First-principles data

Compound & Space group & Theory & Formation enthalpy [eV atom⁻¹] & experimental value \\
\hline
Cs$_2$SiP$_2$ & Ibam & r²SCAN+rVV10 & -0.6 & - \\
Gd-Mg-Co-Cu compound Gd$_6$MgCoCu & Immm & r²SCAN & -0.1 & - \\
V$_3$CAs & Cmcm & r²SCAN & -0.6 & - \\
Ni$_3$VS$_4$ (nickel vanadium sulfide) & P$\bar{4}$3m & r²SCAN & -0.7 & - \\
yavapaiite-type BaMo(PO$_4$)$_2$ & - & r²SCAN+rVV10 & -2.6 & - \\
SrVHO$_2$ & P4/mmm & r²SCAN+rVV10 & -2.3 & - \\
KBaFeH$_7$ (potassium barium iron hydride) & P$\bar{4}$2$_1$m & r²SCAN & -0.3 & - \\
Li$_2$MnS$_2$ (lithium manganese sulfide) & Fdd2 & r²SCAN & -1.3 & - \\
Ti$_2$CrH$_6$ (titanium chromium hydride) & I4/mmm & GGA-PBE & -0.3 & - \\
ZrCo2Be & Fm-3m & GGA-PBE & -0.2 & - \\
Rb$_2$PdSb$_2$ (rubidium palladium antimonide) & Cmcm & r²SCAN & -0.6 & - \\
ScCu4Al & F-43m & r²SCAN & -0.3 & - \\
CsAcCdTe$_3$ (cesium actinium cadmium telluride) & Cmcm & r²SCAN & -1.4 & - \\
Cs$_2$MnCrO$_4$ (cesium manganese chromium oxide) & I$\bar{4}$ & r²SCAN+rVV10 & -2.0 & - \\
Ce$_3$Y$_4$O$_{12}$ (cerium yttrium oxide) & P$\bar{1}$ & r²SCAN & -3.8 & - \\
ScWCo$_2$B$_2$ (scandium tungsten cobalt boride) & Pmn2$_1$ & r²SCAN & -0.3 & - \\
LiAgF$_4$ (lithium silver fluoride) & Pmna & r²SCAN & -1.9 & - \\
Co-Ni-Ga compound Co$_2$NiGa & I4/mmm & r²SCAN & -0.1 & - \\
ScBeGe (scandium beryllium germanide) & I4$_1$md & r²SCAN & -0.6 & - \\
SrMnO$_2$ (strontium manganese oxide) & Cmcm & r²SCAN & -2.4 & - \\
FeAl$_3$Si$_2$ (iron aluminum silicide) & I$\bar{4}$2m & r²SCAN & -0.1 & - \\
LiB$_3$CO$_3$ & C2 & r²SCAN & -1.7 & - \\
CuHgSbTeSe$_2$ & Cmc2$_1$ & r²SCAN+rVV10 & -0.1 & - \\
rock-salt erbium bismuthide & - & r²SCAN+rVV10 & -1.1 & formation enthalpy -180 kJ/mol (give or take 0.052, at 300 K, by direct isoperibolic calorimetry) \\